Q: What does r2SCAN give for Co$_3$GeAs$_2$ (space group Pnma)?
A: The E$_{form}$ is -0.19 eV/atom.

Task: estimate the PET-OMat, by classical dynamics at 300 K result for Zr6Ni7Sn6 (space group C222) (temperature: 1200).
Answer: linear thermal expansion coefficient at 300 K from molecular dynamics with a universal interatomic potential 11.1 ×10⁻⁶ K⁻¹

Q: What does r²SCAN+rVV10 give for KMo$_3$Si$_6$N$_{12}$ (space group P$\bar{6}$2m)?
A: The shear elastic modulus is 44 GPa and the Young's modulus (Y) is 111 GPa.

Q: What does r²SCAN+U give for a neutral O vacancy in CaY$_2$Co$_2$Si$_3$O$_{12}$ (space group I4$_1$/acd)?
A: The total magnetic moment difference (cell with one vacancy minus perfect cell) is 0.00 Bohr magnetons.

Q: What does r²SCAN+rVV10, against HSE06's band edges give for Si on P's site in α′-P4Se3 (space group Pnma)?
A: The depth of the defect's deepest level from the nearer band edge is 0.88 eV, the donor ionization energy is 1.90 eV and the dopant acceptor ionization energy E$_A$ − E$_V$ is 1.76 eV.

Q: What does r2SCAN give for Ti$_{18}$Mo$_6$N$_{23}$ (space group Pmmm)?
A: The shear elastic modulus is 186 GPa and the Young's modulus (Y) is 464 GPa.

Task: estimate the HSE06 result for PbCu$_2$SiS$_4$ (space group I$\bar{4}$2m).
Answer: theoretical smallest valence-to-conduction band separation at the same k-point 2.28 eV, theoretical electronic band gap E$_g$ with SOC included 1.21 eV, crystal density 5.06 g/cm^3 and energy relative to competing phases 30 meV atom⁻¹
In the lab, PbCu2SiS4 (α, trigonal) shows a band gap of 1.69 eV and a density of 5.0664 g/cm³ (calculated from X-ray cell).

Q: What does a search for surface states (r²SCAN) give for SrSi4O9 (space group P321) (remark: may differ on a face or cut of like energy; a learned potential puts a cut that couldn't be used 0.22 J/m² lower)?
A: The theoretical intrusion of empty surface bands into the bulk gap is 0.05 eV, the theoretical extent of occupied surface states into the band gap is 0.77 eV and the theoretical total in-gap energy width of surface states is 0.82 eV.

Q: What does r²SCAN+D4 give for a (0001)-oriented surface of graphite (C) (space group P6$_3$/mmc)?
A: The workfunction is 4.30 eV.
In the lab, the (0001) surface of C (P63/mmc) shows a work function of 4.56 eV (graphite (HOPG), (0001) face, UPS secondary electron cut-off).

Q: What does r²SCAN+rVV10, harmonic give for Ta2Se (space group P4/nmm)?
A: The lowest Γ-point optical phonon frequency (r2SCAN, negative if imaginary) is 43 cm-1, the r2SCAN frequency of the highest-lying Γ phonon before the LO-TO correction is 217 cm-1, the lowest r2SCAN vibrational frequency among modes that double the unit cell (negative for an imaginary mode) is 18 cm-1, the softest unstable phonon frequency calculated with the r2SCAN functional (negative, or 0 if there is none) is 0 cm-1, the maximum phonon frequency (r2SCAN) is 217 cm-1 and the first moment of the normalized r2SCAN phonon density of states is 145 cm-1.

Q: What does r2SCAN give for Zr$_4$Ge$_3$ (space group I$\bar{4}$3d)?
A: The theoretical bandgap is 0.00 eV.

Q: What does r²SCAN+rVV10 give for the As$_{15}$Te$_2$S$_{16}$Br$_{15}$ (10$\bar{1}$) surface (space group P1)?
A: The surface formation energy is 0.28 J/m2.

Task: estimate the HSE06 result for KBa$_7$Sb$_3$Te$_3$ (space group R3).
Answer: theoretical smallest valence-to-conduction band separation at the same k-point 1.75 eV and theoretical electronic band gap E$_g$ with SOC included 1.58 eV

Task: estimate the r²SCAN+rVV10 result for Pd$_{33}$Se$_4$ (space group P4/mmm) (remark: the magnetic order is undecided).
Answer: largest atomic magnetic moment 0.34 Bohr magnetons, net magnetization 0.08 T, magnitude of the spin polarisation P at the Fermi energy 30 % and ferromagnetic stabilization energy relative to the lowest competing magnetic order 0.0 meV per magnetic atom

Task: estimate the r2SCAN result for Ce$_3$SiN$_4$ (space group I4/mcm) (remark: the magnetic order is undecided).
Answer: total magnetic moment per atom 0.28 μB per atom

Q: What does r²SCAN+rVV10 give for Tl2Se (space group P63/mmc)?
A: The total magnetic moment per atom is 0.00 μB per atom.

Q: What does r²SCAN+rVV10 give for LaTa$_3$W$_3$MoS$_{14}$ (space group Pm) (spin polarisation off)?
A: The E$_{form}$ is -1.22 eV/atom.

Task: estimate the r²SCAN+rVV10 result for CsMgSb (space group P4/nmm).
Answer: crystal density 4.33 g/cm^3, energy relative to competing phases -103 meV atom⁻¹ and cohesive energy (E$_{coh}$) 2.55 eV/atom

Task: estimate the r²SCANh result for Pb$_8$RhTi$_{15}$O$_{39}$F (space group Cm).
Answer: cell volume per atom 13.1 Å^3/atom

Task: estimate the r2SCAN result for the Zr$_2$CdO (0001) surface (space group P6$_3$/mmc).
Answer: workfunction 3.86 eV

Task: estimate the r2SCAN result for TaNbSi (space group P$\bar{6}$2m).
Answer: cell volume per atom 16.3 Å^3/atom

Q: What does PBEsol give for SrLaMnAlO6 (space group F-43m)?
A: The E$_{form}$ is -2.88 eV/atom.

Task: estimate the HSE06 result for CuBe$_2$AlSe$_4$ (space group I$\bar{4}$).
Answer: cell volume per atom 19.3 Å^3/atom

Q: What does r²SCAN+rVV10 give for HgHf2GeTe2 (space group P63/mmc)?
A: The cell volume per atom is 26.4 Å^3/atom.

Q: What does r2SCAN give for orthorhombic CsScF4 (space group Ama2)?
A: The crystal density is 3.67 g/cm^3, the energy relative to competing phases is 14 meV atom⁻¹ and the cohesive energy (E$_{coh}$) is 5.26 eV/atom.

Task: estimate the r2SCAN result for the GeB$_4$O$_7$ (110) surface (space group Pmn2$_1$).
Answer: surface formation energy 0.62 J/m2

Q: What does RPBE against the same mixture relaxed again give for HfNiB$_2$ (space group Cmcm) (compare: mixture)?
A: The RPBE energy relative to the mixture of competing phases is 55 meV atom⁻¹.

Task: estimate the r2SCAN result for the RhIr (112) surface (space group I4$_1$/amd) (slab: large).
Answer: r²SCAN adsorption energy of H$_2$O -0.48 eV, r²SCAN adsorption energy of NH$_3$ -1.07 eV and ΔE$_{ad}$(H$_2$O) − ΔE$_{ad}$(NH$_3$) from DFT with r²SCAN 0.59 eV

Q: What does r2SCAN give for the NiCu$_2$Au$_5$ (111) surface (space group P4/mmm) (spin polarisation off)?
A: The workfunction is 4.88 eV.

Q: What does r2SCAN give for the (110) surface of Co2TaGa (space group Fm-3m) (slab: large)?
A: The ΔE_O* (r2SCAN) is -1.98 eV.

Task: estimate the r2SCAN result for monoclinic BaTiN2 (space group P21/c).
Answer: crystal density 4.92 g/cm^3, energy relative to competing phases 15 meV atom⁻¹ and cohesive energy (E$_{coh}$) 5.58 eV/atom

Q: What does r²SCAN+rVV10 give for Ti$_2$CCl$_2$ (space group R$\bar{3}$m)?
A: The sliding energy barrier is 1.18 meV Å⁻² and the barrier height for layer gliding (at the higher-barrier gap where there are two) is 1.18 meV Å⁻².